First-principles data

GGA-PBEsol gives RhAsTe (P21/c, #14) a lowest optical phonon at the zone centre (negative if imaginary) of 85.46 cm⁻¹. WC gives a Ge-for-In substitution (Ge_In) in Ba2In2O5 (C2/c, #15) (1 in 8) (remark: doubtful: it includes the strain energy of another functional's geometry) a substitution energy of -0.12 eV. vdW-DF2 predicts that Pt substituting for Ni in Ni2PTe2 (P63/mmc) (1 in 12) (remark: doubtful: it includes the strain energy of another functional's geometry) has a substitution energy of -0.04 eV. r2SCAN meta-GGA predicts that Al2GeTe (I-42d) has an energy of formation of -0.27 eV per atom. HSE03 predicts that the (010) surface of La2PtSi2 (C2/m, #12) (6.4 Å film) has a density of states within about 0.2 eV of the Fermi level of 0.661 states/eV per atom. GGA-PBEsol predicts that a neutral Ge vacancy (site 8 of 10) in Ge10SiC (Cm) (36-atom cell, from the pure elements) has a defect formation energy of 1.33 eV. Experimentally, undoped B3Si (Imma) has a band gap of 2.0 eV (diffuse reflectance). r2SCAN+D3(BJ)-ATM gives a Cl-for-B substitution (Cl_B) (site 2 of 4) in beta-B3Si (1 in 48) a theoretical widest gap near the Fermi level of 0.501 eV and a theoretical gap between filled and empty levels of 0.334 eV. DFT-LDA gives ZnNbF6 (P312, #149) a density of states within about 0.2 eV of the Fermi level of 1.458 states/eV per atom. r2SCAN-L predicts that a Cd-for-Al substitution (Cd_Al) (site 3 of 4) in Ti2TaAl9 (P-1, #2) (1 in 18) has a density of states within about 0.4 eV of the Fermi level of 0.405 states/eV per atom. HSE06 hybrid DFT gives the (001) surface of Zr2BN (Cmcm, #63) (12.7 Å film) (remark: doubtful: it includes the strain energy of another functional's geometry) a surface energy of 2.67 J/m². GGA-PBEsol predicts that Ni6AlTe2 (Cm, #8) has a density of states within about 0.4 eV of the Fermi level of 0.766 states/eV per atom. optB88-vdW gives neutral antisite Ti on the Pt sublattice (Ti_Pt) (site 1 of 2) in TiPt3Se8 (P-3m1, #164) (36-atom cell, from the pure elements) (remark: doubtful: it includes the strain energy of another functional's geometry) a defect formation energy of -2.02 eV.